- YHF [F-43m], at 4 GPa: GGA-PBE (remark: without LO-TO splitting) highest zone-center phonon frequency 978 cm⁻¹
- CsRbO [F-43m], -1% biaxial strain in the (001) plane: GGA-PBEsol (remark: without LO-TO splitting) highest zone-center phonon frequency 163 cm⁻¹
- In2Ga2P3Sb [Pm]: PET-MAD-S 1.6 (machine-learned potential) (remark: without LO-TO splitting) highest zone-center phonon frequency 336 cm⁻¹
- CuGeSTe [R3m]: PET-OMat-S (machine-learned potential) (remark: without LO-TO splitting) highest zone-center phonon frequency 220 cm⁻¹
- BaB6 [Pm-3m]: PET-OMAD-S+D3(BJ) (machine-learned potential) (remark: without LO-TO splitting) highest zone-center phonon frequency 1116 cm⁻¹
- MoSSe, sheet: GFN1-xTB (tight binding) (remark: without LO-TO splitting) highest zone-center phonon frequency 377 cm⁻¹
- Pd3PtGe2Ga2 [Pm]: SevenNet-l3i5 (machine-learned potential) (remark: without LO-TO splitting) highest zone-center phonon frequency 202 cm⁻¹
- InN [F-43m], -3% biaxial strain in the (001) plane, other dimensions held: PBE+D3(BJ) (remark: without LO-TO splitting) highest zone-center phonon frequency 506 cm⁻¹ [experiment: InN (F-43m): highest zone-centre phonon = 457 cm⁻¹ (film, Raman scattering)]